Al2As3Ga2N [#6] / GFN1-xTB (tight binding) / mean atomic volume 20.0 A^3/atom
As3P [Cm] / PBE+D3(BJ) / mean atomic volume 20.7 A^3/atom
vulcanite (copper(II) telluride) [#59] / PBE+D3(BJ) / mean atomic volume 21.2 A^3/atom; vs measured: volume = 21.37 Å³/atom (diffraction)
CoAuSe4 [P21/c] / DFT (PBE) / mean atomic volume 19.6 A^3/atom
Cr3GeN [#113] / PET-MAD-S 1.6 (machine-learned potential) / mean atomic volume 10.9 A^3/atom; vs measured: volume = 11.59 Å³/atom (diffraction)
Br7ClNb2 [#8] / r2SCAN+D3(BJ)-ATM / mean atomic volume 28.9 A^3/atom
rock-salt hafnium mononitride [#225] / DFT-LDA / mean atomic volume 11.1 A^3/atom; vs measured: volume = 11.53 Å³/atom (diffraction)
PdSn4 [#68] / r2SCAN meta-GGA / mean atomic volume 24.2 A^3/atom; vs measured: volume = 23.55 Å³/atom (diffraction)
In2SSe [#160] / MACE-MPA-0+D3(BJ) (machine-learned potential) / mean atomic volume 28.7 A^3/atom
hexagonal FeSe [P63/mmc] / DFT (PBE) / mean atomic volume 15.9 A^3/atom; vs measured: volume = 17.06 Å³/atom (diffraction)
TaMo4 [Fmmm] / EAM (force field) / mean atomic volume 16.0 A^3/atom
P2Sb [#11] / PBE+D3(BJ) / mean atomic volume 19.7 A^3/atom
GaN5Sc4 [#166] / SevenNet-l3i5+D3(BJ) (machine-learned potential) / mean atomic volume 10.9 A^3/atom
CHf2N [#123] / rev-vdW-DF2 / mean atomic volume 11.9 A^3/atom
Rb2PtI6 [Fm-3m] / DFT-LDA / mean atomic volume 35.6 A^3/atom; vs measured: volume = 39.20 Å³/atom (diffraction)
Cd3In [#221] / DFT (PBE) / mean atomic volume 24.1 A^3/atom